Q: What does DFT-HSE06 give for Na3AlF6 (space group I4/mmm) (at 15 GPa)?
A: The length of lattice vector a is 5.564 Å, the c lattice constant is 7.540 Å, the theoretical density is 2.987 g/cm³, the average nearest-neighbour interatomic distance is 1.846 Å, the distance from sodium to the closest atom in its first coordination shell is 1.963 Å and the d_max from Na to its first coordination shell is 2.169 Å.
In experiments on Na3AlF6 (α, cryolite, P21/c) at ambient pressure, the density is 2.97 g/cm³.

Task: estimate the DFT-r2SCAN result for KRhF6 (space group R-3) (remark: doubtful).
Answer: length of lattice vector a 7.370 Å and c lattice constant 7.200 Å
In the lab, KRhF6 (R-3) shows a = 7.406, c = 7.271 Å (single crystal, 158 K, single-crystal XRD).

Q: What does HSE06+D3 give for ordered Al₀.₅Ga₀.₅Te (space group #8) ((001) in-plane biaxial strain of +3%)?
A: The length of lattice vector a is 7.297 Å, the unit-cell parameter b is 12.64 Å, the c lattice constant is 8.842 Å, the theoretical density is 4.473 g/cm³, the average nearest-neighbour interatomic distance is 2.579 Å and the distance from gallium to the closest atom in its first coordination shell is 2.478 Å.

Task: estimate the r2SCAN+D3(BJ) result for SnS₂ (tin sulfide) (space group #166).
Answer: length of lattice vector a 3.659 Å, c lattice constant 53.52 Å, theoretical density 4.404 g/cm³, average nearest-neighbour interatomic distance 2.569 Å, distance from sulfur to the closest atom in its first coordination shell 2.569 Å and d_max from S to its first coordination shell 2.569 Å
When it is measured, a = 3.64, c = 53 Å (rhombohedral R-3m). When SnS2 (P-3m1) is measured, the density is 4.5 g/cm³ (288 to 298 K).